{"compound": "Ho3Ir3Ga8", "space_group": "Immm", "method": "r2SCAN", "modulus of rigidity [GPa]": 60.6, "Young's modulus [GPa]": 154, "Poisson's coefficient ν": 0.27, "density [g/cc]": 10.9, "K [GPa]": 112, "A^U": 0.19}
{"compound": "Zn3Co4", "space_group": "I4/mmm, #139", "method": "r2SCAN", "modulus of rigidity [GPa]": 57.5, "Young's modulus [GPa]": 153, "Poisson's coefficient ν": 0.33, "density [g/cc]": 8.62, "K [GPa]": 150, "A^U": 4.7}
{"compound": "La2MgAl", "space_group": "P4/mmm", "method": "r2SCAN", "modulus of rigidity [GPa]": 21.5, "Young's modulus [GPa]": 54.7, "Poisson's coefficient ν": 0.27, "density [g/cc]": 4.61, "K [GPa]": 39.9, "A^U": 3.1}
{"compound": "lithium orthovanadate", "space_group": "Pmn21, #31", "method": "r2SCAN", "modulus of rigidity [GPa]": 36.3, "Young's modulus [GPa]": 92.7, "Poisson's coefficient ν": 0.28, "density [g/cc]": 2.69, "K [GPa]": 69.2, "A^U": 0.05}
{"compound": "Cr4GeAsN2", "space_group": "P-6m2", "method": "r2SCAN", "modulus of rigidity [GPa]": 91.2, "Young's modulus [GPa]": 229, "Poisson's coefficient ν": 0.26, "density [g/cc]": 6.67, "K [GPa]": 158, "A^U": 0.02}
{"compound": "La2Ru2Al3", "space_group": "C2/m", "method": "r2SCAN", "modulus of rigidity [GPa]": 34.3, "Young's modulus [GPa]": 91.8, "Poisson's coefficient ν": 0.34, "density [g/cc]": 6.40, "K [GPa]": 92.5, "A^U": 2.4}
{"compound": "langbeinite-type W3Mg2Cs2O12", "method": "r2SCAN", "modulus of rigidity [GPa]": 30.4, "Young's modulus [GPa]": 74.0, "Poisson's coefficient ν": 0.22, "density [g/cc]": 5.41, "K [GPa]": 43.5, "A^U": 0.04}
{"compound": "LaRuZnGa2", "space_group": "P4/mmm", "method": "r2SCAN", "modulus of rigidity [GPa]": 40.9, "Young's modulus [GPa]": 108, "Poisson's coefficient ν": 0.32, "density [g/cc]": 6.97, "K [GPa]": 97.4, "A^U": 5.5}
{"compound": "Rh5Ga4Sn", "space_group": "P4/mmm", "method": "r2SCAN", "modulus of rigidity [GPa]": 59.3, "Young's modulus [GPa]": 162, "Poisson's coefficient ν": 0.36, "density [g/cc]": 10.6, "K [GPa]": 197, "A^U": 0.53}
{"compound": "In4YSrO8", "space_group": "R3m, #160", "method": "r2SCAN", "modulus of rigidity [GPa]": 34.5, "Young's modulus [GPa]": 95.0, "Poisson's coefficient ν": 0.38, "density [g/cc]": 6.00, "K [GPa]": 127, "A^U": 0.35}
{"compound": "strontium selenate", "space_group": "Cmce, #64", "method": "r2SCAN", "modulus of rigidity [GPa]": 21.6, "Young's modulus [GPa]": 57.8, "Poisson's coefficient ν": 0.34, "density [g/cc]": 4.09, "K [GPa]": 58.2, "A^U": 7.6, "observed": "SrSeO4 (orthorhombic): density 4.23 g/cm³"}
{"compound": "Al5RhSc", "space_group": "P4/mmm, #123", "method": "r2SCAN", "modulus of rigidity [GPa]": 72.8, "Young's modulus [GPa]": 179, "Poisson's coefficient ν": 0.23, "density [g/cc]": 3.98, "K [GPa]": 110, "A^U": 0.16}
{"compound": "zinc sulfide", "space_group": "P3m1, #156", "method": "r2SCAN", "modulus of rigidity [GPa]": 35.6, "Young's modulus [GPa]": 92.9, "Poisson's coefficient ν": 0.30, "density [g/cc]": 4.13, "K [GPa]": 78.4, "A^U": 0.17, "observed": "ZnS (F-43m): shear modulus 31.5 GPa (295 K, Voigt-Reuss-Hill average of measured elastic constants); ZnS (phase not stated): Young's modulus 75 GPa (CVD material), Poisson's ratio 0.29 (CVD), density 4.1 g/cm³, bulk modulus 77.6 GPa"}
{"compound": "CaAgSn", "space_group": "P-6m2", "method": "r2SCAN", "modulus of rigidity [GPa]": 32.8, "Young's modulus [GPa]": 81.6, "Poisson's coefficient ν": 0.24, "density [g/cc]": 6.01, "K [GPa]": 48.6, "A^U": 0.66}
{"compound": "FeCrV", "space_group": "P4/nmm, #129", "method": "r2SCAN", "modulus of rigidity [GPa]": 102, "Young's modulus [GPa]": 243, "Poisson's coefficient ν": 0.19, "density [g/cc]": 6.97, "K [GPa]": 132, "A^U": 0.06}
{"compound": "Sn2CuPd4Sr", "space_group": "R-3m, #166", "method": "r2SCAN", "modulus of rigidity [GPa]": 25.7, "Young's modulus [GPa]": 69.9, "Poisson's coefficient ν": 0.36, "density [g/cc]": 8.65, "K [GPa]": 74.1, "A^U": 1.7}
{"compound": "FeTeCl7", "space_group": "P1", "method": "r²SCAN+U+rVV10", "modulus of rigidity [GPa]": 6.3, "Young's modulus [GPa]": 16.0, "Poisson's coefficient ν": 0.27, "density [g/cc]": 2.83, "K [GPa]": 11.7, "A^U": 0.07}
{"compound": "Hf3ZrRu2", "space_group": "P4/mmm", "method": "r2SCAN", "modulus of rigidity [GPa]": 82.1, "Young's modulus [GPa]": 208, "Poisson's coefficient ν": 0.27, "density [g/cc]": 12.3, "K [GPa]": 148, "A^U": 0.21}
{"compound": "InYBa2Se5", "space_group": "Cmc21, #36", "method": "r²SCAN+rVV10", "modulus of rigidity [GPa]": 23.0, "Young's modulus [GPa]": 58.1, "Poisson's coefficient ν": 0.26, "density [g/cc]": 5.42, "K [GPa]": 39.5, "A^U": 0.49}
{"compound": "Pt6Sr2BP", "space_group": "R-3m, #166", "method": "r2SCAN", "modulus of rigidity [GPa]": 30.7, "Young's modulus [GPa]": 85.9, "Poisson's coefficient ν": 0.40, "density [g/cc]": 12.9, "K [GPa]": 137, "A^U": 2.4}
{"compound": "WMo2Si6", "space_group": "C222", "method": "r2SCAN", "modulus of rigidity [GPa]": 166, "Young's modulus [GPa]": 400, "Poisson's coefficient ν": 0.21, "density [g/cc]": 7.54, "K [GPa]": 227, "A^U": 0.05}
{"compound": "InNi5As", "space_group": "P4/mmm, #123", "method": "r2SCAN", "modulus of rigidity [GPa]": 70.5, "Young's modulus [GPa]": 186, "Poisson's coefficient ν": 0.32, "density [g/cc]": 8.96, "K [GPa]": 175, "A^U": 0.25}
{"compound": "NaBa3BiO6", "space_group": "R-3c", "method": "r2SCAN", "modulus of rigidity [GPa]": 40.2, "Young's modulus [GPa]": 104, "Poisson's coefficient ν": 0.29, "density [g/cc]": 6.45, "K [GPa]": 82.1, "A^U": 0.10}
{"compound": "TaNbCTe2", "space_group": "P3m1", "method": "r²SCAN+rVV10", "modulus of rigidity [GPa]": 47.0, "Young's modulus [GPa]": 113, "Poisson's coefficient ν": 0.20, "density [g/cc]": 9.08, "K [GPa]": 52.1, "A^U": 2.7}